DFT results

Crystal	Space group	Case	Theory	Remark	Result	measured
CoAgAl2	P4mm	-	MACE-MPA-0 (machine-learned potential)	-	lowest zone-center optical phonon frequency (negative if imaginary) 120.1 1/cm	-
TlO4Cl	F-43m	+1.5% biaxial strain in the (110) plane	SevenNet-l3i5 (machine-learned potential)	-	strain energy 0.523 meV/atom; average of the two in-plane principal stresses (tension taken as positive) 0.279 GPa	-
NaAg2PS4	I-42m	-	LDA	-	volume per atom 20.9 Å³ per atom	-
Fe6PtPd5	P4/mmm	-1.6% uniaxial strain along [100]	EAM (force field)	-	strain energy 1.681 meV/atom; σ (uniaxial, tension positive) -2.611 GPa	-
ZrSnTe4	-	sheet	PBEsol	-	work function Φ 5.24 eV	-
HfZr2SiO8	C222	-	PBE	-	conduction-band effective mass 0.93 m₀	-
TiO2	P3121	-	PBEsol	-	volume per atom 19.7 Å³ per atom	TiO2 (P42/mnm): volume 10.41 Å³/atom (diffraction)
TlTaS3	Pnma	+2.25% uniaxial strain along [100], other dimensions held	PET-OMat-S (machine-learned potential)	-	strain energy 1.081 meV/atom; σ (uniaxial, tension positive) 0.561 GPa	-
RuCo3Si4	R3	+3% biaxial strain in the (10-10) plane	PBE	-	magnetic moment 0.12 μB per atom	-
ZrTaSiGe	Pmm2	+1% biaxial strain in the (010) plane	PBEsol	-	N(E) within ~0.2 eV of EF 0.443 states/eV per atom; strain energy 1.842 meV/atom; average of the two in-plane principal stresses (tension taken as positive) 1.815 GPa	-
HfSiO4	Cmmm	at 1.5 GPa	PBEsol	-	longest center-to-vertex distance in the Si coordination polyhedron 1.873 Å; dilatation ΔV/V -0.572 %	-
In2Ga3ScN6	P3m1	-	PBEsol	-	volume per atom 13.2 Å³ per atom	-
SnGe3O8	Cmmm	+1.2% uniaxial strain along [010]	PET-OMat-S (machine-learned potential)	-	strain energy 1.568 meV/atom; σ (uniaxial, tension positive) 3.974 GPa	-
Cd2HgS2Se	P3m1	-0.8% biaxial strain in the (0001) plane	PET-OMAD-S (machine-learned potential)	-	volume per atom 25.8 Å³ per atom	-
Si4GeSn3	P2	+3% uniaxial strain along [010], other dimensions held	vdW-DF	-	N(E) within ~0.2 eV of EF 0.026 states/eV per atom	-
ReSTe	R3m	-	LDA	-	N(E) within ~0.2 eV of EF 0.802 states/eV per atom; mean Fermi speed 2.965 10⁵ m/s; Voigt–Reuss–Hill shear modulus 25.13 GPa; VRH-averaged elastic modulus E 66.73 GPa; elastic constant C11 146.6 GPa; elastic constant C12 34.47 GPa	-
ScInN2	C2/m	+1.6% biaxial strain in the (001) plane	PBEsol	-	a-axis lattice constant 21.56 Å; b-axis lattice constant 3.280 Å; lattice constant c 5.542 Å; mass density 6.396 g/cm³; average nearest-neighbor distance 2.279 Å; shortest center-to-vertex distance in the Sc coordination polyhedron 2.245 Å	-
ZnNiCo4S8	F-43m	-	PET-OMat-S (machine-learned potential)	-	bulk modulus B 108 GPa	-
GaBiO2Te	I4mm	-	r2SCAN	doubtful: it includes the strain energy of another functional's geometry	E_form -0.93 eV atom⁻¹	-
In3PAsSb	P3m1	-	SevenNet-l3i5 (machine-learned potential)	-	volume per atom 30.9 Å³ per atom	-
MnCoPdNi	Pmm2	+1% biaxial strain in the (010) plane	SevenNet-l3i5 (machine-learned potential)	doubtful: it relaxed to a cell whose proportions differ from the given one's by over 8%	strain energy 0.642 meV/atom; average of the two in-plane principal stresses (tension taken as positive) 0.773 GPa	-
HfZr3O8	P-4m2	+2.25% biaxial strain in the (100) plane, other dimensions held	AM05	-	strain energy 12.40 meV/atom; average of the two in-plane principal stresses (tension taken as positive) 7.474 GPa	-
SrCeO3	P3m1	-3% biaxial strain in the (0001) plane, other dimensions held	PBE	doubtful	hole effective mass (harmonic mean over directions) 4.243 m₀	-
Li2AgCd	F-43m	-	PET-OMat-S (machine-learned potential)	-	E_form -0.25 eV atom⁻¹	-
MgZnSn2O6	R3	-	PBE	-	hole effective mass (harmonic mean over directions) 2.204 m₀	-
antifluorite K2Se	-	+1.5% biaxial strain in the (001) plane	PBEsol	-	conduction-band effective mass 0.32 m₀	-
MoSe2	-	sheet, -1% biaxial strain in its plane	r2SCAN	-	lowest zone-center optical phonon frequency (negative if imaginary) 168.7 1/cm	-
CaNbO2S	P4/mmm	-	MACE-MPA-0 (machine-learned potential)	-	bulk modulus B 140 GPa	-
HfZr2Se6	Immm	-	MACE-MPA-0 (machine-learned potential)	doubtful: it relaxed to a cell whose proportions differ from the given one's by over 8%	lowest zone-center optical phonon frequency (negative if imaginary) 55.52 1/cm	-
Si5C4Ge	Imm2	-	TPSS	-	N(E) within ~0.2 eV of EF 0.095 states/eV per atom	-
ScTaReZn	F-43m	-	PBEsol	-	a-axis lattice constant 6.390 Å; mass density 12.15 g/cm³; average nearest-neighbor distance 2.767 Å	-
BaSrTiZrO6	F-43m	-	r2SCAN	doubtful: it includes the strain energy of another functional's geometry	E_form -3.52 eV atom⁻¹	-